{"formula": "Ba4NiRe2O12", "sg": "R3m", "xc": "r2SCAN", "magnetic moment [μB/atom]": 0.10}
{"formula": "Ge8S3Se4Te", "sg": "Pm", "case": "+3% shear strain between [001] and [010]", "xc": "LDA", "computed smallest direct gap [eV]": 0.657}
{"formula": "NiSi", "sg": "P63/mmc", "xc": "GFN1-xTB (tight binding)", "volume [Å³/atom]": 14.2, "experiment": "NiSi (Pnma): volume = 12.15 Å³/atom (diffraction)"}
{"formula": "HgTe", "sg": "F-43m", "xc": "r2SCAN+D3(BJ)", "volume [Å³/atom]": 34.9, "experiment": "volume = 33.50 Å³/atom (diffraction)"}
{"formula": "Bi3SbTe6", "case": "2D sheet, +2.4% uniaxial strain along a shortest lattice vector, other dimensions held", "xc": "HSE06@PBE", "computed band gap [eV]": 1.12}
{"formula": "Ba3NBi", "sg": "P63/mmc", "xc": "PET-OMat-S (machine-learned potential)", "volume [Å³/atom]": 35.8}
{"formula": "Nb3CN2", "sg": "P-3m1", "case": "-2.4% biaxial strain in the (0001) plane", "xc": "PBEsol", "lattice constant a [Å]": 3.033, "lattice constant c [Å]": 7.860, "density [g/cm³]": 8.453, "mean distance to the nearest neighbour [Å]": 2.174, "shortest distance from C to its first shell of neighbours [Å]": 2.159, "longest distance from C to its first shell of neighbours [Å]": 2.159}
{"formula": "kotulskite (PdTe)", "sg": "P63/mmc", "xc": "PET-OMat-S (machine-learned potential)", "remark": "without LO-TO splitting", "highest zone-center phonon [cm-1]": 168}
{"formula": "Ti2Ni2GeSi", "sg": "P21/m", "case": "-0.5% biaxial strain in the (010) plane", "xc": "PBEsol", "volume [Å³/atom]": 13.1}
{"formula": "Si2CGe", "sg": "Pmn21", "xc": "PBEsol", "volume [Å³/atom]": 14.7}
{"formula": "ZrO2", "sg": "P42/nmc", "case": "-2% biaxial strain in the (110) plane", "xc": "PET-OMAD-S (machine-learned potential)", "energy relative to the unstrained cell [meV/atom]": 11.68, "mean in-plane stress, positive in tension [GPa]": -8.924}
{"formula": "LaLu5Al2O12", "sg": "Cm", "xc": "r2SCAN", "formation energy [eV/atom]": -3.72}
{"formula": "Ba2TiSnO6", "sg": "Pmm2", "xc": "PBE", "formation energy [eV/atom]": -2.63}
{"formula": "Nb2AsP", "sg": "Imm2", "case": "-0.75% biaxial strain in the (001) plane", "xc": "LDA", "longest distance from P to its first shell of neighbours [Å]": 2.520, "strain normal to the (001) plane [%]": 0.754}
{"formula": "InAl6", "sg": "C2/m", "xc": "PET-OMat-S (machine-learned potential)", "volume [Å³/atom]": 18.2}
{"formula": "2H-NbSe2", "xc": "vdW-DF-C09", "computed band gap [eV]": 0.00, "experiment": "band gap = 0 eV (2H, a metal, no gap)"}